Compound & Symmetry & System & Method & Volume [Å^3/atom] & measured \\
\hline
hcp Ru & P63/mmc & - & revTPSS & 13.3 & volume 13.57 Å³/atom (diffraction) \\
Sc2BC2 & I4/mmm & - & DFT (PBEsol) & 11.5 & - \\
B1 BrNa & - & -0.5% biaxial strain in the (110) plane & DFT (LDA) & 24.5 & unstrained BrNa (Fm-3m): volume 26.65 Å³/atom (305 K, diffraction) \\
Be$_2$SeTe & P$\bar{4}$m2, No. 115 & - & DFT (LDA) & 18.9 & - \\
rock salt BaSe & - & - & TPSS & 36.7 & volume 35.94 Å³/atom (diffraction) \\
CdSe$_2$Zn & R3m, No. 160 & - & Stillinger-Weber (force field) & 25.1 & - \\
CVW & I$\bar{4}$m2, No. 119 & - & DFT (r2SCAN) & 11.8 & - \\
rock salt CHf & Fm$\bar{3}$m, No. 225 & at 16 GPa & DFT (LDA) & 11.4 & - \\
AlNbRu$_2$ & P4/mmm, No. 123 & - & DFT (PBE) & 14.7 & AlNbRu2 (Fm-3m): volume 14.43 Å³/atom (diffraction) \\
3R-AlCuO$_2$ & - & - & DFT (PBE) & 10.3 & volume 10.04 Å³/atom (diffraction) \\
GeSi & P$\bar{3}$m1, No. 164 & +1% biaxial strain in the (0001) plane & SCAN & 21.7 & - \\
B2 CaPd & - & - & optB88-vdW & 21.7 & - \\